DFT results

MnPt2Ni9 in #65 was studied in DFT (PBE), where its electronic density of states near the Fermi level (within about 0.4 eV) equals 1.365 states/eV per atom, its spin polarization around the Fermi energy equals -42.00 % and its largest on-site spin moment equals 3.388 μ_B.
GeCO4 in #5 was studied in SevenNet-0 (machine-learned potential) (remark: without LO-TO splitting), where its ω_max(Γ) equals 1036 1/cm.
Within GW (G0W0@PBE), cubic sodium tantalate in #221 (+3% biaxial strain in the (001) plane, other dimensions held) is found to have a calculated min. direct gap of 4.145 eV. Measurements on unstrained NaTaO3 (perovskite, Pnma) find a band gap of 4.0 eV (powder, solid-state synthesis at 850 °C).
AuNi4In3 in #187 (at 5 GPa) was studied in DFT (PBEsol), where its volume equals 15.6 Å³ per atom.
Within DFT (PBEsol), Ga2AlBN4 in #156 (at 8 GPa) is found to have a lattice parameter a of 2.982 Å, a lattice parameter c of 9.819 Å, a theoretical density of 5.123 g/cm3, an average nearest-neighbour interatomic distance of 1.761 Å, a smallest first-neighbour distance of aluminum of 1.844 Å and a longest Al bond length in the first coordination shell of 1.845 Å.
Within MACE-MPA-0 (machine-learned potential), InCuAl2O4 in #187 is found to have a K0 of 144 GPa.
Ta3W2C5 in #71 (-1% biaxial strain in the (001) plane) was studied in MACE-MPA-0 (machine-learned potential), where its volume equals 10.8 Å³ per atom.
MgNb2S6 in #136 was studied in DFT (PBE), where its theoretical density equals 3.460 g/cm3, its average nearest-neighbour interatomic distance equals 2.417 Å, its lattice parameter a equals 6.029 Å, its lattice parameter c equals 10.63 Å and its average distance from the S site to its 3 nearest neighbors equals 2.493 Å.
Within PBE+D3(BJ), ZnHg5S6 in #6 is found to have a calculated Eg of 0.00 eV.
TlInS3 in #160 was studied in PBE+D3(BJ), where its theoretical density equals 6.174 g/cm3, its average nearest-neighbour interatomic distance equals 2.612 Å, its lattice parameter a equals 3.870 Å, its lattice parameter c equals 25.84 Å and its avg. 1NN shell distance (S site) equals 2.711 Å.
ordered MnSe0.5Te0.5 in #166 was studied in DFT (PBEsol), where its largest on-site spin moment equals 3.993 μ_B.
sulfur dioxide (SO2) in #92 was studied in DFT (PBEsol) (remark: doubtful), where its volume equals 19.9 Å³ per atom. In the lab, SO2 (Aea2) shows a volume of 18.45 Å³/atom (143 K, diffraction).
Within DFT (PBE), rock-salt potassium bromide in #225 is found to have a volume of 37.7 Å³ per atom. Experiment gives KBr (Fm-3m) a volume of 35.69 Å³/atom (diffraction).
SnGeSi2O8 in #5 (+1.6% uniaxial strain along [100], other dimensions held) was studied in PBE+D3(BJ), where its average electron effective mass equals 0.57 mₑ.
Within DFT (PBEsol), AlB2 in P6/mmm is found to have a K0 of 191 GPa. Experimentally, it has a bulk modulus of 170 GPa.
ordered Ge0.75Sn0.25O2 in #10 was studied in DFT (r2SCAN), where its average distance from the Sn site to its 6 nearest neighbors equals 2.033 Å.
Ga2AlN3 in #8 (-0.75% biaxial strain in the (001) plane) was studied in DFT (PBEsol), where its directionally averaged hole effective mass (harmonic mean) equals 0.572 mₑ, its E_strain equals 1.489 meV atom⁻¹ and its mean in-plane stress (negative in compression) equals -2.771 GPa.
ordered PdGe0.5Si0.5 in #26 was studied in PBE+SOC, where its electronic density of states near the Fermi level (within about 0.2 eV) equals 0.280 states/eV per atom.
Within DFT (PBEsol), zinc metastannate (ZnSnO3) in #155 is found to have an average electron effective mass of 0.17 mₑ.
Within PBE+D3(BJ), ordered Mo0.25W0.75S2 in #44 (+1.6% biaxial strain in the (001) plane) is found to have a longest Mo bond length in the first coordination shell of 2.412 Å and an out-of-plane strain normal to (001) of -0.408 %.
calcium oxide (CaO) (+3% biaxial strain in the (001) plane, other dimensions held) was studied in rigid-ion Morse (force field), where its E_strain equals 20.88 meV atom⁻¹ and its mean in-plane stress (negative in compression) equals 7.412 GPa.
Within DFT (PBE), LiC in #71 (-2.25% biaxial strain in the (100) plane, other dimensions held) is found to have a calculated Eg of 3.28 eV.
Within WC, Au2ZnHfS4 in #121 is found to have a calculated min. direct gap of 1.257 eV.
RhCo in #187 (+2% biaxial strain in the (0001) plane) was studied in DFT (PBE), where its magnetic moment equals 1.31 μB/atom.
Within HSE06@PBE, a sheet of Si2AsP is found to have a calculated min. direct gap of 2.555 eV.
Within DFT-LDA, MgAl2 in #227 is found to have an electronic density of states near the Fermi level (within about 0.2 eV) of 0.349 states/eV per atom.
chalcopyrite silver gallium sulfide (+2% biaxial strain in the (001) plane) was studied in revTPSS, where its calculated Eg equals 0.97 eV. When unstrained AgGaS2 (chalcopyrite, I-42d) is measured, the band gap is 2.75 eV.
Cd3STe2 in #8 (at 0.5 GPa) was studied in DFT (r2SCAN), where its calculated Eg equals 0.73 eV.
ZrTaNb4N6 in C2/m (+2% biaxial strain in the (100) plane, other dimensions held) was studied in vdW-DF2, where its electronic density of states near the Fermi level (within about 0.4 eV) equals 0.325 states/eV per atom.
Within CHGNet 0.3.0+D3(BJ) (machine-learned potential), FeOCl-type zirconium nitride bromide is found to have a volume of 21.5 Å³ per atom. Measurements on it find a volume of 21.37 Å³/atom (diffraction).
Within GFN1-xTB (tight binding), AlB7N6P2 in #6 is found to have a volume of 12.0 Å³ per atom.
Within DFT (PBEsol), ordered Sn0.25Ge0.75Se in #12 is found to have a volume of 22.6 Å³ per atom.